First-principles data

| Crystal | Space group | Case | Theory | Remark | Result | experiment |
|---|---|---|---|---|---|---|
| cubic FeCr2Nb3B | Fd-3m, cubic | - | DFT (PBE) | - | energy of formation -0.1 eV/atom | - |
| monoclinic CHf2O6 | C2, monoclinic | - | mBJ | - | mean electron mass 1.83 m_e | - |
| tetragonal CoPt2Ni9 | P4/mmm, tetragonal | - | DFT-LDA | doubtful: it includes the strain energy of another functional's geometry | energy of formation 0.0 eV/atom | - |
| monoclinic RuTiW2O8 | P2/m, monoclinic | (001) in-plane biaxial strain of +3%, no out-of-plane cell relaxation | DFT (PBEsol) | - | calculated band gap 0.0 eV | - |
| hexagonal Al7Ni | P-6m2, hexagonal | (0001)-plane biaxial strain: +2.25% | BLYP | - | density of states within about 0.2 eV of the Fermi level 0.406 states/eV per atom; energy relative to the unstrained cell 4.452 meV/atom; mean in-plane stress, positive in tension 1.659 GPa | - |
| H4Pb2CuO4Cl2 | P4mm | -1% biaxial strain in the (001) plane | DFT (PBEsol) | doubtful | largest spin moment on one atom 0.602 μB; energy relative to the unstrained cell 1.144 meV/atom | - |
| tetragonal ZnSbBiS | P4/nmm, tetragonal | external pressure of 3 GPa | revTPSS | - | density of states within about 0.2 eV of the Fermi level 0.170 states/eV per atom | - |
| trigonal Ga3AsSb2 | P3m1, trigonal | (0001)-plane biaxial strain: +1% | PBE+D4 | doubtful | density of states within about 0.2 eV of the Fermi level 0.036 states/eV per atom | - |
| orthorhombic CrYO3 | Pnma, orthorhombic | - | DFT (r2SCAN) | not the ground state | net moment 0.6 μB/atom | - |
| lonsdaleite Ge | - | under uniaxial strain of -2.25% in the [11-20] direction | DFT (PBEsol) | - | lattice constant a 3.992 Å; lattice constant c 6.597 Å; density 5.377 g/cm³; mean distance to the nearest neighbour 2.432 Å; shortest distance from Ge to its first shell of neighbours 2.432 Å; longest distance from Ge to its first shell of neighbours 2.461 Å | Ge (P63/mmc): a = 3.986, c = 6.577 Å (nanostructure, synchrotron X-ray diffraction); unstrained Ge (Fd-3m): density 5.3 g/cm³ (grey-white form) |
| triclinic Se5S | P1, triclinic | under uniaxial strain of +2% in the [001] direction | rev-vdW-DF2 | - | mean electron mass 0.15 m_e | - |
| Ni2Cu5 | C2/m | +3.6% biaxial strain in the (001) plane | DFT (r2SCAN) | - | calculated band gap 0.0 eV | - |
| monoclinic NbTa2TiC4 | P2/m, monoclinic | under uniaxial strain of +1.6% in the [010] direction | DFT (PBE) | - | calculated band gap 0.0 eV | - |
| rhombohedral Sb10S3 | R-3m, rhombohedral | - | vdW-DF-C09 | - | energy of formation -0.2 eV/atom | - |
| orthorhombic Ni2CoMn | Pmmm, orthorhombic | - | DFT (PBEsol) | - | volume 11 Å³/atom | - |
| hexagonal Gd2O3 | P-3m1, trigonal | (0001)-plane biaxial strain: +2% | rigid-ion Morse (force field) | - | energy relative to the unstrained cell 6.685 meV/atom; mean in-plane stress, positive in tension 3.510 GPa | - |
| HfZr3O8 | P2 | - | DFT (PBEsol) | - | calculated band gap 4.3 eV | - |
| HfGe3O8 | Cmmm | -3.6% biaxial strain in the (001) plane | DFT (r2SCAN) | doubtful | energy relative to the unstrained cell 37.38 meV/atom | - |
| orthorhombic GaNaF4 | Cmcm, orthorhombic | - | DFT (PBEsol) | - | volume 16 Å³/atom | - |
| Cs2PdC2 | P-3m1 | - | DFT-LDA | - | calculated smallest direct gap 1.780 eV | - |
| HfTi3Si4 | Pm | -4.5% biaxial strain in the (001) plane | PET-MAD-S 1.6 (machine-learned potential) | - | energy relative to the unstrained cell 59.76 meV/atom; mean in-plane stress, positive in tension -14.38 GPa | - |
| hexagonal Al6TiTa | P-6m2, hexagonal | - | PET-MAD-S 1.6 (machine-learned potential) | - | elastic constant C44 46.56 GPa | - |
| tetragonal Ti2HfPb3O9 | P4/mmm, tetragonal | - | HSEsol | - | calculated band gap 2.8 eV | - |
| MgHfO3 | P4mm | on the lattice of MgTiO3 | DFT (PBE) | doubtful | hole mass (harmonic mean over directions) 1.456 m_e | - |